First-principles data

## LiI (P63mc)
r2SCAN+rVV10 results
density ρ: 3.46 g/cm³
E_hull (compound itself excluded from the hull): -937 meV atom⁻¹
crystal binding energy relative to isolated atoms: 2.90 eV/atom
experiment: LiI (NaCl structure, Fm-3m): cohesive energy = 2.77 eV per atom; LiI (cubic, Fm-3m): density = 4.08 g/cm³

## tetragonal WSeBr4 (#79)
r2SCAN+D4 results
cell volume per atom: 32.4 A^3/atom

## hexagonal Lu2Y3In3 (#193)
DFT (r2SCAN) results
largest local moment: 0.09 μB
spontaneous magnetization: 0.05 T
Fermi-level spin polarization magnitude: 42 %
energetic preference for ferromagnetism over the lowest-lying alternative ordering: 4 meV per magnetic atom

## rhombohedral HgNiF6 (#148), temperature: 300
self-consistent phonons (a learned potential corrected by PBEsol, on DFT's structure as the potential relaxed it when warm) results
static frequency of the softest superlattice mode at 300 K from SCPH using an interatomic potential corrected to PBEsol: 24 cm⁻¹
static frequency ω of the lowest-lying unit-cell-doubling phonon at T = 300 K by SCPH on a PBEsol-corrected potential: 35 cm⁻¹
static frequency ω of the lowest-lying q = 0 optical phonon at T = 300 K by SCPH on a PBEsol-corrected potential: 98 cm⁻¹
SCPH anharmonicity score at 300 K for the structure relaxed by a PBEsol-corrected machine-learned interatomic potential: 0.28
average atomic volume at 300 K calculated within SCPH on a PBEsol-corrected potential: 13.11 A^3/atom
lattice vibrational contribution to the free energy at 300 K within SCPH on a PBEsol-corrected potential: 10.9 meV atom⁻¹

## cubic Cs2CeBr6 (#225)
hybrid DFT (HSE06) results
computed smallest direct gap: 2.66 eV

## hexagonal SrCaPb (#194)
DFT (r2SCAN) results
cell volume per atom: 34.3 A^3/atom
experiment: SrCaPb (Pnma): volume = 35.84 Å³/atom (diffraction)

## monoclinic NbS3 (#11)
r2SCAN+rVV10 results
cell volume per atom: 18.6 A^3/atom

## orthorhombic Sn3O4 (#41)
DFT (r2SCAN) results
computed band-gap energy: 1.96 eV
experiment: Sn3O4 (phase not stated): band gap = 2.9 eV (approximate value)

## TiTa2 (P-3m1)
DFT (r2SCAN) results
density ρ: 12.78 g/cm³
crystal binding energy relative to isolated atoms: 6.81 eV/atom
density of states at the Fermi level: 1.272 per eV per atom

## tetragonal KGaTe2 (#122)
crystal optics for second-harmonic generation (r2SCAN+rVV10's bands, shifted to HSE06's gap) results
shortest phase-matched second-harmonic wavelength: 845 nm
refractive-index anisotropy at 1550 nm: 0.098

## KBi(SO4)2 (P-3)
hybrid DFT (HSE06) results
computed smallest direct gap: 5.90 eV
bandgap calculated with spin–orbit coupling (SOC): 4.65 eV

## trigonal Cs2Lu3Zn5Ge5 (#156)
r2SCAN, from the Fermi surface results
mean plasma energy ħω_p: 2.76 eV